First-principles data

GGA-PBE gives hcp elemental silver (ε = +1% along [0001], all other strain components zero) a min. optical phonon freq. at Γ (imag. as negative) of 62.33 1/cm.
GGA-PBEsol gives tetragonal perovskite barium titanium oxide (ε = +1% along [001], all other strain components zero) a min. optical phonon freq. at Γ (imag. as negative) of -110.2 1/cm.
GGA-PBEsol predicts that orthorhombic Ga₄PAs₃ (space group Amm2) (biaxially strained by +1.5% in the (001) plane) has a min. optical phonon freq. at Γ (imag. as negative) of 61.45 1/cm.
GGA-PBE gives zinc-blende gallium(III) arsenide (space group F4̄3m) (biaxially strained by -2.4% in the (001) plane) a min. optical phonon freq. at Γ (imag. as negative) of 260.4 1/cm.
PET-MAD-S 1.6 (machine-learned potential) gives rhombohedral GaB₄N₃As₂ (space group R3m) a min. optical phonon freq. at Γ (imag. as negative) of 80.69 1/cm.
PET-OMat-S (machine-learned potential) predicts that monoclinic NiCoRu₂Si₈ (space group Cm) has a min. optical phonon freq. at Γ (imag. as negative) of 101.3 1/cm.
Experimentally, Cs2SiF6 (Fm-3m) has a refractive index of 1.391 (cubic, at 589 nm). r²SCAN+D3(BJ) gives cubic caesium hexafluorosilicate (space group Fm3̄m) a min. optical phonon freq. at Γ (imag. as negative) of 69.16 1/cm, an average electronic part of the relative permittivity of 1.988, a long-wavelength refractive index n∞ averaged over polarisation directions of 1.410 and a birefringence (ne − no) of 0.000.
GGA-PBEsol gives rhombohedral Al₂Ga₃P₃As₂ (space group R3m) a min. optical phonon freq. at Γ (imag. as negative) of 53.96 1/cm.
r2SCAN meta-GGA gives a 2D form of Sn₂GeZnO₄ a min. optical phonon freq. at Γ (imag. as negative) of -143.4 1/cm.
GGA-PBE gives Be2YN2Cl (space group P-6m2) a min. optical phonon freq. at Γ (imag. as negative) of -34.20 1/cm, an average electronic part of the relative permittivity of 6.235 and a long-wavelength refractive index n∞ averaged over polarisation directions of 2.497.
PET-OMat-S (machine-learned potential) gives Cd2AsCl (space group P3m1) a min. optical phonon freq. at Γ (imag. as negative) of 28.69 1/cm.
Experimentally, unstrained PbTiO3 (P4mm) has an electronic permittivity of 7 (300 K) and a refractive index of 2.668 (ceramic, at 633 nm, 300 K, ellipsometry). GGA-PBEsol gives tetragonal lead titanium oxide (space group P4mm) (+3.6% (100) biaxial strain, out-of-plane dimension fixed) a min. optical phonon freq. at Γ (imag. as negative) of 79.71 1/cm, an average electronic part of the relative permittivity of 6.669 and a long-wavelength refractive index n∞ averaged over polarisation directions of 2.582.
PET-MAD-S 1.6+D3(BJ) (machine-learned potential) gives monoclinic GeSSe (space group C2/m) a min. optical phonon freq. at Γ (imag. as negative) of 93.40 1/cm.
GGA-PBEsol predicts that InAlPSb (space group P-4m2) (-2% uniaxial strain along [100]) has a min. optical phonon freq. at Γ (imag. as negative) of 41.17 1/cm.
r2SCAN meta-GGA predicts that monoclinic Y₂GeHfO₇ (space group Cm) has a min. optical phonon freq. at Γ (imag. as negative) of 99.59 1/cm.
rev-vdW-DF2 gives hexagonal tantalum ditelluride (space group P6₃/mmc) a min. optical phonon freq. at Γ (imag. as negative) of 15.13 1/cm.
GGA-PBEsol predicts that a 2D form of germanium monoselenide (under an in-plane biaxial strain of -2%) has a min. optical phonon freq. at Γ (imag. as negative) of 74.40 1/cm.
GGA-PBE predicts that CdHgSnTe4 (space group I-4) has a min. optical phonon freq. at Γ (imag. as negative) of 37.60 1/cm.
GGA-PBE gives a 2D form of niobium diselenide (lattice fixed to that of MoSe₂) a min. optical phonon freq. at Γ (imag. as negative) of 124.9 1/cm.
DFT-LDA gives cubic magnesium arsenide (space group Pn3̄m) (+2.4% (001) biaxial strain, out-of-plane dimension fixed) a min. optical phonon freq. at Γ (imag. as negative) of -53.88 1/cm.
optB88-vdW gives CuAu-type copper indium diselenide a min. optical phonon freq. at Γ (imag. as negative) of 58.18 1/cm.
PET-MAD-S 1.6 (machine-learned potential) predicts that trigonal lanthanum(III) oxide (space group P3̄m1) (biaxially strained by -2.4% in the (101̄0) plane) has a min. optical phonon freq. at Γ (imag. as negative) of 92.85 1/cm.
rigid-ion Morse (force field) predicts that theta-aluminium oxide (+3.38% [001]/[010] shear strain) has a min. optical phonon freq. at Γ (imag. as negative) of 173.3 1/cm.
PET-OMat-S (machine-learned potential) gives rhombohedral AlGa₅Sb₆ (space group R3) a min. optical phonon freq. at Γ (imag. as negative) of 42.28 1/cm.